PET-OMat-S (machine-learned potential) predicts that orthorhombic Sr3GeH2 [Cmcm] (remark: without LO-TO splitting) has a top optical phonon of 1011 cm-1.

r2SCAN+SOC gives cubic magnesium yttrium nitride (Mg2Y6N) [Fm-3m] a volume of 26.9 Å³/atom.

HSE06+D3(BJ) predicts that orthorhombic C2N2Se3 [Pnma] (same cell size and shape as C2N2S3) has a calculated smallest direct gap of 2.856 eV.

r2SCAN meta-GGA predicts that cubic Cr [Im-3m] has a volume of 11.2 Å³/atom. As measured, it has a volume of 11.99 Å³/atom (diffraction).

DFT-LDA gives monoclinic BaAs2Cl8 [C2/m] (remark: doubtful: it includes the strain energy of another functional's geometry) an energy of formation of -1.26 eV/atom.

r2SCAN meta-GGA gives orthorhombic hafnium zirconium nickel germanide (HfZr2Ni4Ge4) [Immm] an energy of formation of -0.72 eV/atom.

DFT (PBEsol) gives tetragonal V-Ta compound VTa8 [I4/mmm] (same cell size and shape as VMo8) an elastic constant C33 of 454.0 GPa, an elastic constant C44 of 97.44 GPa, a Poisson's ratio (Hill average) of 0.365, a longitudinal speed of sound in a polycrystal of 4.987 km/s, a transverse speed of sound in a polycrystal of 2.297 km/s and an elastic Debye temperature of 312.1 K.

HSE06+D3(BJ) predicts that C4H4Br2HgN2 [C2/c] has a calculated band gap of 3.11 eV.

DFT-LDA gives hexagonal Y-Ir-Zn compound YIr2Zn3 [P6/mmm] (remark: doubtful: it includes the strain energy of another functional's geometry) an energy of formation of -0.42 eV/atom.

HSE06+D3 predicts that monoclinic C18H8Se4 [P2_1/c] has a calculated smallest direct gap of 2.550 eV and a hole mass (harmonic mean over directions) of 1.221 m_e.

r2SCAN+rVV10 predicts that hexagonal SnCdSeTe [P6_3mc] has a volume of 33.1 Å³/atom.

r2SCAN meta-GGA gives cubic Nb-Co compound NbCo3 [Fm-3m] (same cell size and shape as NbCu3) a bulk modulus of 168 GPa.

rVV10 predicts that monoclinic C28H32CdO9 [C2] has a mean electron mass of 2.39 m_e.

MS-B86bl predicts that cubic lead selenide (PbSe) [Pm-3m] (remark: doubtful) has a density of states within about 0.2 eV of the Fermi level of 0.432 states/eV per atom.

PBE0 predicts that Au2InGaS4 [I-42m] has a calculated smallest direct gap of 1.108 eV.

LAK gives HfTi2PdNi3As4 [Pm] a density of states within about 0.4 eV of the Fermi level of 0.344 states/eV per atom.